Within r2SCAN+U, TiTaO3 (space group P21) is found to have a mean atomic volume of 11.7 Å³/atom.
Within r2SCAN+rVV10, RuNb2O7 (space group P21/c, #14) is found to have a mass density of 5.82 g/cm³, an E_hull (compound itself excluded from the hull) of 21 meV/atom, an atomisation energy per atom of 6.42 eV/atom and an electronic DOS g(E_F) of 0.16 per eV per atom.
MgMn3Ni3Rh (space group R-3m, #166) was studied in r2SCAN, where its magnetic moment equals 1.75 μB/atom.
Within r2SCAN, Tl2Sn2TaO5 (space group Cmmm, #65) is found to have a mean atomic volume of 21.0 Å³/atom.
Within r2SCAN+DMFT at 600 K, paramagnetic, SRO (space group Pnma, #62) is found to have an equal-time local moment from DMFT of 1.81 Bohr magnetons, a long-lived local magnetic moment (DMFT) of 1.13 Bohr magnetons and a gap in the paramagnetic DMFT spectral function of 0.0 eV. In the lab, it shows a band gap of 0 eV (a metal, no gap).
Within r2SCAN, Co3Rh5 (space group P-6m2, #187) (no spin) is found to have a mean atomic volume of 12.5 Å³/atom.
Bi2CuAlS5 (space group Immm, #71) was studied in r2SCAN+rVV10, where its magnetic moment equals 0.00 μB/atom.
ScCo2Sn (space group P4/mmm) was studied in r2SCAN, where its maximum local moment m_max equals 1.30 Bohr magnetons, its μ_0M equals 0.00 T, its magnitude of the spin polarization at the Fermi level equals 0.00 % and its FM stabilisation energy against the most favourable competing order equals -41 meV per magnetic atom. In the lab, ScCo2Sn (Fm-3m) shows a saturation moment per atom of 0.255 μB (at 4.2 or 5 K). In the lab, ScCo2Sn (Fm-3m) shows an ordered moment of 0.55 μB (for Co, magnetization at 5 K).
Fe2TeI3 (space group Cm, #8) was studied in r2SCAN+U+rVV10, where its mass density equals 5.13 g/cm³ and its E_hull (compound itself excluded from the hull) equals 139 meV/atom.
Within PBEsol, Zr2Nb3Fe7 (space group P-3m1, #164) is found to have a mass density of 8.45 g/cm³, an E_hull (compound itself excluded from the hull) of 49 meV/atom and an electronic DOS g(E_F) of 0.99 per eV per atom.
Nb4Si (space group P42/mmc) was studied in r2SCAN, where its mass density equals 7.85 g/cm³, its E_hull (compound itself excluded from the hull) equals 62 meV/atom, its atomisation energy per atom equals 6.41 eV/atom and its electronic DOS g(E_F) equals 0.94 per eV per atom. In the lab, Nb4Si (phase not stated) shows a density of 8.01 g/cm³ (pycnometric).
Within r2SCAN, Ta4N (space group Fddd, #70) (no spin) is found to have an E_f of -0.62 eV/atom.